Within revPBE0, In3AlP4 (Amm2) is found to have a computed E$_{g}$ (direct) of 2.651 eV. Measurements on In3AlP4 (alloy, P63mc) find a band gap of 2.05 eV (nanostructure, 300 K, cathodoluminescence).

Within GGA-PBEsol, ordered GeS$_{0.25}$Se$_{0.25}$Te$_{0.5}$ (R3m) (at a pressure of 1.5 GPa) is found to have a computed E$_{g}$ (direct) of 0.296 eV.